First-principles data

[DFT-PBE] Al5GaSb6 [P31m]: formation energy = -0.16 eV/atom
[PET-OMAD-S (machine-learned potential)] HfZrO4 [Pc], 4 GPa: volume = 11.1 Å³/atom
[DFT-r2SCAN] WMo2 [P-3m1], -0.5% biaxial strain in the (0001) plane: lattice constant a = 4.449 Å, lattice constant c = 2.749 Å, density = 13.24 g/cm³, mean distance to the nearest neighbour = 2.725 Å, shortest distance from W to its first shell of neighbours = 2.729 Å, longest distance from W to its first shell of neighbours = 2.749 Å
[r2SCAN+SOC] KBiZr2O6 [Fm-3m]: volume = 14.2 Å³/atom
[DFT-PBEsol] AlGa2N3 [Cmc21] (remark: without LO-TO splitting): highest zone-center phonon frequency = 704 cm-1
[HSE06@PBE] CdTeMoO6, two-dimensional structure, biaxially strained in plane by +0.5%: ionization energy = 8.68 eV
[DFT-PBEsol] TiWAgCu [P4mm]: formation energy = 0.21 eV/atom
[DFT-PBE] Ta2Nb2Mo2C3 [C2/m], under biaxial strain of +3% in the (001) plane: density of states within about 0.2 eV of the Fermi level = 0.414 states/eV per atom
[PET-OMat-S (machine-learned potential)] SnPb2CGe2 [P3m1]: volume = 26.4 Å³/atom
[DFT-PBE] HfZrTi2N4 [Pmmm], +0.8% biaxial strain in the (010) plane: longest distance from N to its first shell of neighbours = 2.265 Å, strain normal to the (010) plane = -0.300 %
[MACE-MPA-0 (machine-learned potential)] AuPdZn2 [Fm-3m]: volume = 15.3 Å³/atom
[DFT-PBE] Mg2CdPCl3 [P4/mmm]: formation energy = -1.13 eV/atom
[DFT (LDA)] Hf5Nb3C8 [P4/mmm]: density of states within about 0.4 eV of the Fermi level = 0.248 states/eV per atom
[HSE06@PBE] Sn3GeS4Se4 [P-3m1]: calculated band gap = 0.77 eV
[HSE03] AgCuIn2S4 [I-4]: calculated smallest direct gap = 0.964 eV
[MACE-MPA-0 (machine-learned potential)] TiFe2C [Fm-3m]: formation energy = 0.41 eV/atom
[PET-OMat-S (machine-learned potential)] NaLi3Se2 [Cmme]: volume = 29.1 Å³/atom
[DFT-PBEsol] Al4PAs2Sb [Pmm2], uniaxial strain ε = +1% along [001]: energy relative to the unstrained cell = 0.484 meV/atom, uniaxial stress, positive in tension = 0.682 GPa
[DFT-PBE] B2 CoFe [Pm-3m]: net magnetic moment = 2.24 μB/atom; vs observed: saturation moment per atom = 2.35 μB (CsCl type (B2), atomically ordered)
[HSE06@PBE] SnSiO4 [P21]: calculated band gap = 4.94 eV
[vdW-DF-C09] Sr6CN2S [P4/mmm]: calculated band gap = 0.00 eV
[DFT-PBE] Ti [Im-3m], 3 GPa: volume = 16.7 Å³/atom; vs observed: Ti (Im-3m) at ambient pressure: volume = 17.68 Å³/atom (298 K, diffraction)
[r2SCAN+D3(BJ)] NbReS2Se2 [P-6m2], +2% uniaxial strain along [1-100]: density of states within about 0.2 eV of the Fermi level = 0.659 states/eV per atom, energy relative to the unstrained cell = 2.288 meV/atom, uniaxial stress, positive in tension = 2.027 GPa
[DFT-PBE] InGa3N4 [Amm2], under biaxial strain of -1% in the (010) plane: longest distance from N to its first shell of neighbours = 2.132 Å, strain normal to the (010) plane = 0.621 %